Relaxed structures from a DFT study of interstitial Au in BaTiO3 (P4mm)

They can include metastable forms and reference structures, such as a clean host or a free molecule. Learned potentials proposed many of the starting structures, and made any amorphous part.

A periodic cell (AuBa26O78Ti26, charge +1), relaxed in r2SCAN:
131
Lattice="11.9159 3.972 0 0 11.9159 -4.1134 3.972 0 12.3402" pbc="T T T"
Ti 1.978 9.848 -2.181
Ti 5.936 9.943 -2.163
Ti 9.906 9.934 -2.157
Ti 9.979 13.881 -2.172
O 1.972 7.918 -1.99
O 5.965 7.937 -2.018
O 3.985 9.869 -2.022
O 7.949 9.932 -2.015
O 11.908 9.934 -2.012
O 2.191 11.748 -1.969
O 5.971 11.915 -2.012
O 9.93 11.929 -2.014
O 7.973 13.91 -2.004
O 11.907 13.898 -1.984
Ba 4.031 4.037 -0.104
Ba 7.93 3.955 -0.081
Ba 11.898 7.947 -0.07
Ba 7.908 7.96 -0.061
Ba 3.969 7.946 -0.031
Ba 3.98 11.883 0.006
Ba 7.935 11.905 -0.025
Ba 11.886 11.904 -0.008
O 5.981 1.985 0.107
O 9.845 5.923 0.055
O 1.98 5.954 0.126
O 5.96 5.968 0.095
O 5.936 9.932 0.108
O 9.912 9.951 0.094
O 2.104 2.064 0.174
O 1.962 9.885 0.175
O 9.897 13.873 0.187
Ti 6.086 2 1.944
Ti 9.76 5.916 1.897
Ti 5.913 5.955 1.941
Ti 9.882 9.871 1.946
Ti 2.365 2.259 1.988
Ti 1.952 6.017 1.96
Ti 2.012 9.889 2.008
Ti 5.972 9.91 1.958
Ti 9.849 13.798 2.049
O 5.986 3.975 2.095
O 9.915 3.978 2.11
Au 12.364 4.817 2.108
O 3.986 5.97 2.104
O 7.876 5.967 2.124
O 11.486 6.568 2.104
O 1.986 7.914 2.133
O 5.952 7.955 2.098
O 9.661 8.056 2.073
O 3.949 9.915 2.129
O 11.912 9.889 2.103
O 7.881 10.017 2.095
O 5.908 11.933 2.117
O 4.124 2.02 2.165
O 2.091 4.032 2.156
O 9.896 11.915 2.15
O 11.904 13.839 2.2
Ba 7.948 3.959 4.124
Ba 3.982 7.923 4.094
Ba 7.921 7.931 4.1
Ba 3.956 11.91 4.056
Ba 7.909 11.891 4.111
Ba 11.877 11.876 4.094
O 2.037 2.02 4.2
O 5.983 1.989 4.244
Ba 4.037 4.022 4.167
O 5.958 5.957 4.25
Ba 11.882 7.967 4.175
O 5.964 9.913 4.21
O 9.904 9.923 4.244
O 13.897 9.926 4.234
O 9.897 13.875 4.231
O 13.883 13.855 4.183
O 9.883 5.934 4.289
Ba 11.801 3.799 4.57
Ti 5.969 9.872 6.044
Ti 13.843 13.839 6.005
Ti 5.936 1.955 6.079
Ti 5.954 5.937 6.094
Ti 9.876 5.958 6.113
Ti 13.898 5.96 6.064
O 3.961 9.864 6.136
Ti 9.91 9.924 6.085
Ti 13.889 9.913 6.071
Ti 9.898 13.883 6.069
O 3.966 2.004 6.226
O 5.957 3.983 6.238
O 13.903 3.978 6.24
O 3.965 5.962 6.23
O 11.93 5.962 6.23
O 5.959 7.943 6.221
O 9.916 7.953 6.246
O 13.899 7.954 6.223
O 7.928 9.925 6.228
O 11.905 9.934 6.231
O 5.964 11.917 6.202
O 9.91 11.913 6.231
O 13.882 11.906 6.213
O 11.91 13.871 6.194
O 7.918 1.967 6.268
O 9.879 3.982 6.309
O 7.923 5.972 6.257
Ba 3.889 11.788 7.798
Ba 3.96 3.97 8.203
Ba 7.93 3.973 8.213
Ba 11.891 3.967 8.239
Ba 3.955 7.915 8.178
Ba 7.938 7.942 8.204
Ba 11.903 7.952 8.191
Ba 7.932 11.903 8.195
Ba 11.912 11.898 8.186
O 5.95 1.992 8.346
O 5.943 5.961 8.34
O 9.918 5.974 8.336
O 13.9 5.974 8.32
O 5.922 9.891 8.32
O 9.921 9.936 8.337
O 13.894 9.931 8.342
O 13.901 13.889 8.333
Ti 5.955 1.988 10.17
O 13.854 3.942 10.248
Ti 5.931 5.943 10.178
Ti 9.915 5.985 10.168
Ti 13.855 5.983 10.154
O 3.974 1.988 10.326
O 7.945 1.991 10.335
O 5.956 3.976 10.334
O 9.936 3.966 10.319
O 7.94 5.966 10.323
O 11.91 5.962 10.299
O 13.894 7.937 10.322

A periodic cell (AuBa26O78Ti26, charge +1), relaxed in r2SCAN with forces of up to 0.17 eV/Å left:
131
Lattice="11.9159 3.972 0 0 11.9159 -4.1134 3.972 0 12.3402" pbc="T T T"
Ba 11.902 15.869 -4.033
Ti 1.974 9.917 -2.118
Ti 5.966 9.913 -2.115
Ti 9.88 9.964 -2.131
Ti 9.918 13.925 -2.128
O 0.025 5.926 -2.007
O 1.993 7.927 -1.992
O 5.979 7.941 -2.002
O 3.984 9.922 -1.985
O 7.957 9.943 -1.981
O 1.993 11.931 -1.963
O 5.971 11.909 -1.98
O 9.941 11.917 -1.984
O 7.967 13.907 -1.985
O 11.928 13.894 -1.996
Ba 7.944 3.991 0.018
Ba 3.985 7.932 -0.02
Ba 7.948 7.944 -0.008
Ba 3.989 11.905 -0.013
Ba 7.938 11.938 -0.019
Ba 11.893 11.899 -0.038
Ba 4.082 4.072 0.122
O 1.988 5.961 0.13
Ba 11.898 7.988 0.061
O 1.961 9.908 0.058
O 5.989 9.897 0.063
O 9.928 9.931 0.114
O 9.957 13.909 0.09
O 2.088 2.002 0.219
O 5.979 2.003 0.175
O 5.988 5.985 0.153
O 9.798 5.972 0.222
Ti 1.915 9.88 1.882
Ti 5.986 9.951 1.895
Ti 9.883 13.916 1.93
Ti 5.973 2.01 2.038
Ti 1.98 5.97 1.977
Ti 6 6.015 2.007
Ti 9.915 5.983 2.014
O 3.976 9.85 2.008
Ti 9.922 9.95 1.967
O 5.935 11.861 2.022
O 5.974 3.994 2.146
O 9.935 3.967 2.143
O 3.964 5.986 2.131
O 11.932 5.973 2.128
O 1.96 7.953 2.082
O 5.987 7.956 2.126
O 9.93 7.971 2.145
O 7.95 9.943 2.104
O 11.907 9.949 2.117
O 9.925 11.932 2.107
O 11.93 13.902 2.081
Ti 2.002 1.996 2.209
O 3.967 2.002 2.172
O 1.986 3.985 2.151
O 7.935 5.976 2.19
Ba 3.855 11.56 3.869
Ba 3.983 4.029 4.099
Ba 7.948 3.993 4.097
Ba 11.895 3.977 4.111
Ba 3.979 7.955 4.076
Ba 7.956 7.997 4.105
Ba 11.895 7.979 4.115
Ba 7.935 11.944 4.086
Ba 11.888 11.943 4.061
O 1.981 2.003 4.187
O 5.965 1.998 4.16
O 5.976 6.026 4.213
O 9.917 9.96 4.242
O 13.869 9.986 4.188
O 13.853 13.853 4.235
O 9.933 5.978 4.254
O 5.978 9.976 4.287
O 9.941 13.917 4.263
Ti 5.997 6.029 6.04
Ti 13.843 10.04 6.015
O 7.985 2.005 6.125
Ti 5.919 2.056 6.057
O 5.931 4.027 6.141
Ti 9.938 5.982 6.088
Ti 13.901 5.988 6.121
O 3.959 6.07 6.139
Ti 5.983 9.982 6.126
Ti 9.916 9.969 6.084
Ti 10.055 13.921 6.106
Ti 13.918 13.96 6.092
O 3.957 2 6.189
O 9.932 3.986 6.226
O 13.887 3.972 6.166
O 7.933 5.977 6.228
O 11.925 5.971 6.221
O 5.976 7.983 6.248
O 9.929 7.957 6.233
O 13.885 7.961 6.175
O 3.979 9.976 6.227
O 11.913 9.955 6.207
O 9.948 11.924 6.25
O 13.88 11.93 6.224
O 7.957 9.953 6.259
O 11.93 13.898 6.263
O 6.069 11.981 6.379
O 6.18 1.988 7.95
Ba 3.841 4.37 8.007
Ba 7.937 3.979 8.21
Ba 11.904 3.974 8.173
Ba 3.972 7.998 8.21
Ba 7.945 7.951 8.227
Ba 11.892 7.981 8.181
Ba 11.91 11.939 8.237
O 9.93 5.963 8.338
O 13.915 5.97 8.275
O 13.909 13.915 8.35
O 5.975 5.946 8.377
O 5.965 9.937 8.372
O 9.954 9.925 8.366
O 13.845 10.012 8.353
Ba 8.047 11.848 8.353
Au 4.63 2.003 9.171
Ti 5.944 5.949 10.227
Ti 9.901 5.957 10.183
Ti 13.787 6.011 10.155
O 13.845 3.946 10.287
O 11.899 5.963 10.34
O 13.85 7.966 10.283
O 9.96 3.981 10.357
O 7.973 5.956 10.354
O 8.087 1.996 10.457
O 6.076 3.929 10.481
Ti 6.351 2.006 10.795
O 15.535 5.955 10.85

A periodic cell (AuBa12O36Ti12, charge +2, atomic moments summing to 0.9 μB), relaxed in r2SCAN with forces of up to 0.29 eV/Å left:
61
Lattice="-3.972 -7.944 -4.1134 3.972 -7.944 4.1134 -7.944 3.972 4.1134" pbc="T T T"
Ti -6.036 -5.895 -2.178
Au -3.979 -7.951 -2.058
O -1.971 -11.913 -2.025
O -7.939 -5.943 -2.021
O -3.981 -5.838 -1.969
O -1.983 -3.981 -2.019
Ba -3.969 -11.87 -0.008
Ba -7.918 -7.943 -0.024
Ba -0.034 -7.941 -0.005
Ba -7.969 -3.97 -0.025
Ba -3.984 -4.003 0.002
O -1.978 -13.906 0.116
O -5.914 -9.884 0.109
O -9.933 -5.948 0.106
O -5.942 -2.007 0.126
O -1.976 -1.982 0.107
O -1.994 -9.923 0.187
O -5.955 -5.966 0.178
O -1.987 -5.952 0.175
Ba -3.95 -7.919 0.619
Ti -5.966 -9.923 1.937
Ti -9.863 -6.032 1.927
Ti -2.061 -2.055 1.936
Ti -9.869 -1.923 1.943
Ti -1.953 -9.971 2.018
O 1.915 -7.947 1.997
Ti -5.998 -5.907 2.013
Ti -1.934 -5.931 2.021
Ti -5.965 -1.983 1.956
O -2.001 -11.93 2.133
O 0.006 -9.979 2.122
O -7.965 -5.976 2.117
O 0.021 -5.906 2.099
O -9.807 -3.974 2.145
O -5.997 -3.96 2.136
O -1.992 -3.951 2.125
O 0.011 -2.116 2.105
O -7.953 -1.951 2.093
O -3.971 -2.017 2.103
O -5.926 0.005 2.079
O -2.12 0.004 2.114
O -3.967 -9.954 2.188
O -5.986 -7.956 2.185
O -1.92 -7.93 2.197
O -3.974 -5.907 2.196
Ba -3.99 -3.969 4.048
Ba -7.96 -7.98 4.074
Ba 0.034 -7.962 4.072
Ba -3.966 -7.942 4.136
Ba -7.955 0.042 4.057
O -5.998 -9.965 4.241
O -6.015 -5.977 4.192
O -1.932 -5.954 4.189
O -5.99 -1.944 4.173
Ti -6.019 -5.99 6.005
Ti -1.96 -5.995 6.009
Ti -6.004 -1.954 5.992
O -3.971 -6.014 6.105
O -1.952 -3.977 6.141
O -3.983 -1.956 6.122
Ba -4.001 -3.994 7.627

A periodic cell (AuBa12O36Ti12, charge +3), relaxed in HSE06 with forces of up to 0.18 eV/Å left:
61
Lattice="-3.972 -7.944 -4.1134 3.972 -7.944 4.1134 -7.944 3.972 4.1134" pbc="T T T"
Ti -6.077 -5.855 -2.215
O -1.992 -11.895 -2.04
O -3.953 -9.918 -2.004
O -5.937 -7.946 -1.993
Au -3.967 -7.948 -2.013
O -1.998 -7.945 -1.97
O -7.917 -5.972 -2.024
O -3.97 -5.979 -1.962
O -2.003 -3.995 -2.029
Ba -7.969 -3.968 -0.057
Ba -3.975 -11.85 -0.024
Ba -0.051 -7.935 -0.027
Ba -3.984 -4.036 -0.021
O -1.984 -13.891 0.128
O -5.914 -9.892 0.144
O -9.91 -5.964 0.109
O -5.936 -2.018 0.15
O -1.983 -2.001 0.123
O -1.984 -9.93 0.218
O -5.959 -5.957 0.212
O -1.978 -5.95 0.214
Ba -3.95 -7.909 0.669
Ti -5.971 -9.933 1.925
Ti -9.817 -6.074 1.882
Ti -2.095 -2.095 1.904
Ti -5.963 -1.988 1.925
Ti -9.83 -1.882 1.902
O -5.923 -11.925 2.039
Ti -1.948 -9.957 1.991
O 1.922 -7.944 1.996
Ti -5.979 -5.891 1.992
Ti -1.902 -5.935 2
O -1.968 -11.946 2.132
O 0.016 -9.977 2.127
O -7.975 -5.945 2.118
O 0.025 -5.912 2.104
O -5.982 -3.953 2.144
O -1.955 -3.939 2.128
O -7.961 -1.977 2.084
O -3.949 -1.998 2.1
O -5.932 -0.005 2.07
O -3.951 -9.956 2.184
O -5.988 -7.958 2.181
O -1.917 -7.938 2.198
O -3.975 -5.903 2.204
Ba -7.957 -7.986 4.041
Ba -3.984 -3.979 4.039
Ba -7.942 0.038 4.036
Ba 0.031 -7.954 4.054
Ba -3.956 -7.928 4.112
Ba -3.916 -0.013 4.064
O -6.026 -5.977 4.218
O -1.926 -5.955 4.208
O -5.989 -1.946 4.194
O -5.982 -9.953 4.253
Ti -6.045 -5.976 5.985
Ti -1.983 -6.01 5.985
Ti -6.003 -1.977 5.965
O -3.958 -6.017 6.108
O -3.99 -1.963 6.131
Ba -4 -4 7.601

A periodic cell (AuBa12O36Ti12, charge +1), relaxed in HSE06 with forces of up to 0.14 eV/Å left:
61
Lattice="-3.972 -7.944 -4.1134 3.972 -7.944 4.1134 -7.944 3.972 4.1134" pbc="T T T"
Ti -6.118 -6.034 -2.254
O -1.97 -11.948 -2.009
O -3.96 -9.936 -2.014
O -5.973 -7.942 -2.018
Au -3.487 -7.129 -2.047
O -7.998 -5.951 -1.997
O -4.407 -5.405 -2.028
O -1.906 -5.902 0.045
Ba -7.961 -3.995 -0.04
Ba -3.975 -3.988 0.015
O -9.936 -6.004 0.13
O -5.894 -1.988 0.11
O -1.971 -1.989 0.103
O -5.961 -9.941 0.199
O -2.017 -9.95 0.154
O -5.992 -5.988 0.179
Ba -4.072 -8.091 0.428
Ti -9.934 -6.011 1.928
Ti -1.976 -5.972 1.876
Ti -5.813 -1.994 1.911
Ti -1.93 -2.008 1.895
Ti -2.017 -10.061 1.951
Ti -5.996 -9.99 2.002
Ti -6.044 -5.959 1.956
O 0.04 -5.935 2.044
Ti -9.52 -1.708 1.955
O -5.95 -11.917 2.119
O -2.225 -11.83 2.078
O -7.939 -9.96 2.141
O 0.028 -10.007 2.068
O -1.941 -7.861 2.08
O -7.927 -6.01 2.112
O -3.896 -5.936 2.075
O -9.687 -4.142 2.128
O -5.933 -3.958 2.107
O -1.953 -3.922 2.08
O -3.932 -1.982 2.101
O -7.776 -1.929 2.14
O -9.813 0.049 2.113
O -5.897 0.007 2.06
O -3.993 -9.886 2.182
O -5.971 -7.939 2.165
Ba -7.966 -7.985 4.035
Ba -0.011 -7.969 3.99
Ba -3.887 -7.869 4.007
Ba -3.946 -3.977 4.014
Ba -0.032 -3.963 4.049
Ba -7.952 -3.993 4.085
Ba -7.867 0.048 4.11
Ba -3.942 -0.022 4.082
O -5.968 -5.973 4.183
O 1.886 -6.012 4.17
O -1.93 -5.939 4.198
O -5.907 -1.969 4.229
O -5.818 -9.863 4.295
Ti -1.975 -6.019 5.992
Ti -6.028 -5.932 5.961
Ti -6.001 -1.953 6.02
O -3.938 -5.994 6.11
O -5.992 -4.025 6.129
Ba -4.059 -4.124 7.786

A periodic cell (AuBa12O36Ti12, charge +3), relaxed in DD-RSH-CAM with forces of up to 0.38 eV/Å left:
61
Lattice="-3.972 -7.944 -4.1134 3.972 -7.944 4.1134 -7.944 3.972 4.1134" pbc="T T T"
Ti -6.078 -5.854 -2.217
O -1.989 -11.896 -2.045
O -3.95 -9.913 -2.009
O -5.932 -7.947 -1.995
Au -3.966 -7.948 -2.012
O -2.002 -7.943 -1.977
O -7.916 -5.97 -2.028
O -3.968 -5.983 -1.965
O -2.003 -3.995 -2.032
Ba -7.969 -3.966 -0.059
Ba -3.974 -11.849 -0.027
Ba -0.053 -7.935 -0.027
Ba -3.984 -4.036 -0.018
O -1.986 -13.888 0.139
O -9.906 -5.967 0.116
O -1.985 -2.004 0.136
O -5.918 -9.895 0.154
O -1.982 -9.933 0.234
O -5.962 -5.954 0.227
O -1.976 -5.948 0.232
O -5.937 -2.019 0.157
Ba -3.95 -7.907 0.651
Ti -5.974 -9.933 1.924
Ti -9.817 -6.077 1.877
Ti -2.098 -2.098 1.905
Ti -5.964 -1.988 1.925
Ti -9.828 -1.879 1.895
O -5.925 -11.926 2.039
Ti -1.946 -9.961 1.996
O 1.926 -7.946 1.996
Ti -5.984 -5.885 1.998
Ti -1.897 -5.931 2.008
O -1.97 -11.949 2.132
O 0.02 -9.976 2.126
O -7.978 -5.946 2.117
O 0.028 -5.914 2.101
O -5.985 -3.951 2.142
O -1.955 -3.938 2.129
O -7.963 -1.976 2.081
O -3.948 -1.997 2.099
O -5.93 -0.002 2.065
O -3.951 -9.956 2.178
O -5.988 -7.962 2.174
O -1.919 -7.938 2.196
O -3.978 -5.906 2.202
Ba -7.954 -7.985 4.037
Ba 0.027 -7.954 4.048
Ba -3.988 -3.982 4.034
Ba -7.939 0.036 4.029
Ba -3.956 -7.927 4.116
Ba -3.919 -0.011 4.062
O -6.029 -5.978 4.219
O -1.925 -5.955 4.21
O -5.99 -1.947 4.198
O -5.978 -9.95 4.258
Ti -6.05 -5.98 5.977
Ti -1.98 -6.012 5.979
Ti -6.005 -1.974 5.959
O -3.953 -6.011 6.109
O -3.991 -1.967 6.132
Ba -3.999 -4.002 7.607

A periodic cell (AuBa12O36Ti12, charge +1), relaxed in DD-RSH-CAM:
61
Lattice="-3.972 -7.944 -4.1134 3.972 -7.944 4.1134 -7.944 3.972 4.1134" pbc="T T T"
Ti -6.132 -6.065 -2.272
O -1.976 -11.959 -1.997
O -3.973 -9.926 -2.024
Au -3.397 -7.162 -2.039
O -7.996 -5.94 -2.001
O -4.414 -5.498 -2.015
O -1.89 -5.875 0.028
Ba -7.959 -3.999 -0.047
Ba -4.001 -4.002 -0.01
O -2.03 -9.954 0.147
O -9.931 -6.02 0.146
O -5.895 -1.987 0.111
O -1.981 -1.987 0.099
O -5.969 -9.938 0.228
O -6.008 -5.995 0.21
Ba -4.106 -8.081 0.417
Ti -2.032 -10.066 1.938
Ti -9.932 -6.024 1.939
Ti -1.982 -5.964 1.857
Ti -5.815 -2.003 1.905
Ti -1.939 -2.015 1.876
Ti -6.01 -9.995 2.019
Ti -6.067 -5.971 1.977
O 0.039 -5.931 2.039
Ti -9.501 -1.656 1.962
O -5.951 -11.903 2.138
O -2.187 -11.83 2.069
O 0.031 -9.989 2.051
O -1.946 -7.838 2.055
O -7.922 -6.046 2.13
O -3.876 -5.923 2.062
O -9.631 -4.198 2.122
O -5.948 -3.946 2.103
O -1.952 -3.911 2.072
O -3.941 -1.987 2.094
O -7.768 -1.898 2.141
O -5.89 0.018 2.052
O -2.024 0.003 2.084
O -9.823 0.079 2.105
O -7.931 -9.958 2.157
O -3.973 -9.889 2.174
O -5.959 -7.936 2.182
Ba -0.029 -7.971 3.974
Ba -3.875 -7.856 3.992
Ba -3.947 -3.974 4.01
Ba -7.975 -7.998 4.06
Ba -7.953 -3.985 4.087
Ba -0.046 -3.965 4.053
Ba -3.953 -0.026 4.083
Ba -7.857 0.06 4.115
O -5.963 -5.96 4.179
O 1.878 -6.025 4.159
O -1.931 -5.931 4.213
O -5.904 -1.967 4.248
O -5.8 -9.84 4.313
Ti -1.977 -6.028 5.996
Ti -6.032 -5.914 5.953
Ti -6.012 -1.945 6.032
O -3.93 -5.985 6.111
O -5.99 -4.025 6.129
Ba -4.07 -4.13 7.792

A periodic cell (AuBa12O36Ti12, charge +2, net moment 1 μB), relaxed in HSE06 with forces of up to 0.19 eV/Å left:
61
Lattice="-3.972 -7.944 -4.1134 3.972 -7.944 4.1134 -7.944 3.972 4.1134" pbc="T T T"
Ti -6.046 -5.891 -2.202
Au -3.977 -7.95 -2.053
O -1.967 -11.913 -2.027
O -7.937 -5.94 -2.017
O -3.979 -5.848 -1.967
O -1.979 -3.98 -2.021
Ba -3.977 -11.866 -0.021
Ba -0.042 -7.934 -0.02
Ba -7.977 -3.962 -0.044
Ba -3.981 -4.018 -0.014
O -1.989 -13.896 0.139
O -5.913 -9.886 0.138
O -9.922 -5.96 0.126
O -1.988 -1.995 0.136
O -1.989 -9.928 0.215
O -5.962 -5.96 0.209
O -1.982 -5.947 0.211
O -5.94 -2.011 0.153
Ba -3.947 -7.91 0.625
Ti -5.974 -9.925 1.92
Ti -9.856 -6.038 1.901
Ti -2.074 -2.067 1.921
Ti -5.965 -1.984 1.935
Ti -9.86 -1.912 1.917
O -5.933 -11.919 2.044
Ti -1.955 -9.982 1.994
O 1.92 -7.951 2.009
Ti -6.005 -5.9 1.995
Ti -1.929 -5.933 2.007
O -2.001 -11.929 2.138
O 0.008 -9.978 2.125
O -7.967 -5.979 2.124
O 0.028 -5.908 2.105
O -9.812 -3.974 2.143
O -5.999 -3.963 2.142
O -1.995 -3.947 2.136
O 0.015 -2.106 2.106
O -3.973 -2.023 2.112
O -7.954 -1.945 2.093
O -5.926 0.008 2.076
O -2.112 0.006 2.117
O -3.959 -9.943 2.182
O -5.976 -7.963 2.177
O -1.925 -7.921 2.193
O -3.974 -5.913 2.198
Ba -3.994 -3.975 4.038
Ba -7.954 0.044 4.043
Ba -7.956 -7.993 4.053
Ba 0.03 -7.962 4.057
Ba -3.961 -7.934 4.122
Ba -3.941 -0.008 4.074
O -6.026 -5.98 4.213
O -1.928 -5.954 4.212
O -5.995 -1.943 4.198
O -5.986 -9.954 4.262
Ti -6.031 -5.987 5.985
Ti -1.959 -6 5.991
Ti -6.012 -1.951 5.974
O -3.967 -6.006 6.116
O -3.978 -1.97 6.138
Ba -4.006 -3.995 7.621

A periodic cell (AuBa12O36Ti12, charge +1), relaxed in r2SCAN with forces of up to 0.17 eV/Å left:
61
Lattice="-3.972 -7.944 -4.1134 3.972 -7.944 4.1134 -7.944 3.972 4.1134" pbc="T T T"
Ti -6.097 -6.017 -2.229
O -1.973 -11.942 -2.02
O -3.954 -9.921 -2.013
O -5.962 -7.941 -2.013
Au -3.497 -7.144 -2.046
O -7.988 -5.948 -2.014
O -4.363 -5.389 -2.031
O -1.918 -5.911 0.028
Ba -7.951 -3.996 -0.029
Ba -3.971 -3.975 0.031
O -2.01 -9.943 0.133
O -9.938 -5.991 0.097
O -5.979 -5.987 0.149
O -5.9 -1.988 0.098
O -1.974 -1.989 0.086
O -5.96 -9.945 0.17
Ba -4.067 -8.088 0.42
Ti -9.932 -6.004 1.942
Ti -1.981 -5.976 1.906
Ti -5.827 -2.006 1.944
Ti -1.936 -2.007 1.926
Ti -6 -9.995 2.022
Ti -2.011 -10.045 1.977
Ti -6.031 -5.97 1.972
O 0.032 -5.936 2.046
Ti -9.554 -1.726 1.966
O -5.948 -11.922 2.104
O -2.199 -11.847 2.078
O -7.943 -9.954 2.114
O 0.023 -10 2.068
O -1.942 -7.885 2.087
O -7.929 -6.006 2.096
O -3.909 -5.937 2.082
O -9.667 -4.126 2.117
O -5.935 -3.953 2.105
O -1.95 -3.932 2.077
O -3.925 -1.975 2.103
O -7.786 -1.931 2.121
O -5.899 0.011 2.067
O -9.832 0.052 2.103
O -3.987 -9.911 2.189
O -5.976 -7.939 2.168
Ba -7.969 -7.967 4.036
Ba -0.006 -7.966 4.022
Ba -3.891 -7.886 4.037
Ba -3.948 -3.98 4.033
Ba -7.948 -3.988 4.099
Ba -0.026 -3.962 4.064
Ba -7.879 0.043 4.11
Ba -3.945 -0.019 4.087
O -5.969 -5.97 4.161
O 1.916 -6.007 4.152
O -1.935 -5.941 4.171
O -5.917 -1.971 4.196
O -5.855 -9.879 4.263
Ti -1.977 -6.021 6.011
Ti -6.024 -5.935 5.977
Ti -6.003 -1.958 6.033
O -3.947 -6.003 6.099
O -5.997 -4.01 6.12
Ba -4.062 -4.124 7.8

A periodic cell (AuBa12O36Ti12, charge +2, net moment 1 μB), relaxed in DD-RSH-CAM with forces of up to 0.22 eV/Å left:
61
Lattice="-3.972 -7.944 -4.1134 3.972 -7.944 4.1134 -7.944 3.972 4.1134" pbc="T T T"
Ti -6.049 -5.889 -2.204
Au -3.976 -7.949 -2.051
O -1.966 -11.914 -2.034
O -7.937 -5.94 -2.022
O -3.979 -5.851 -1.973
O -1.979 -3.98 -2.028
Ba -3.978 -11.858 -0.024
Ba -0.047 -7.932 -0.02
Ba -7.977 -3.962 -0.047
Ba -3.983 -4.023 -0.015
O -1.993 -13.892 0.149
O -5.915 -9.887 0.149
O -9.917 -5.965 0.133
O -1.992 -2 0.148
O -1.987 -9.93 0.231
O -5.965 -5.959 0.226
O -1.98 -5.944 0.228
O -5.94 -2.014 0.16
Ba -3.947 -7.907 0.629
Ti -5.976 -9.925 1.92
Ti -9.855 -6.041 1.897
Ti -2.078 -2.069 1.921
Ti -5.966 -1.985 1.935
Ti -9.857 -1.909 1.911
O -5.936 -11.92 2.046
Ti -1.955 -9.987 1.998
O 1.922 -7.955 2.009
Ti -6.012 -5.898 2.002
Ti -1.927 -5.93 2.014
O -2.002 -11.93 2.138
O 0.011 -9.979 2.122
O -7.969 -5.979 2.125
O 0.033 -5.908 2.103
O -9.816 -3.973 2.136
O -6 -3.962 2.142
O -1.994 -3.944 2.138
O 0.019 -2.101 2.101
O -3.973 -2.023 2.111
O -7.955 -1.943 2.09
O -5.925 0.01 2.069
O -2.107 0.008 2.113
O -3.957 -9.942 2.179
O -5.976 -7.967 2.174
O -1.925 -7.918 2.192
O -3.972 -5.913 2.198
Ba -7.956 -7.994 4.048
Ba -3.996 -3.976 4.037
Ba -7.956 0.045 4.038
Ba 0.029 -7.965 4.052
Ba -3.959 -7.932 4.121
Ba -3.936 -0.01 4.071
O -6.029 -5.981 4.215
O -1.925 -5.952 4.215
O -5.995 -1.942 4.202
O -5.983 -9.951 4.267
Ti -6.036 -5.989 5.978
Ti -1.955 -6.001 5.986
Ti -6.014 -1.948 5.969
O -3.966 -6.004 6.115
O -3.977 -1.975 6.142
Ba -4.008 -3.999 7.623
